Calculated properties

Crystal & Symmetry & System & Method & Calculated band gap [eV] & measured \\
\hline
Hf2Ge & I4/mcm & -1% biaxial strain in the (001) plane & LDA & 0.00 & unstrained Hf2Ge (I4/mcm): band gap = 0 eV (metallic, no gap) \\
SiC3 & #157 & - & HSE06 & 2.81 & - \\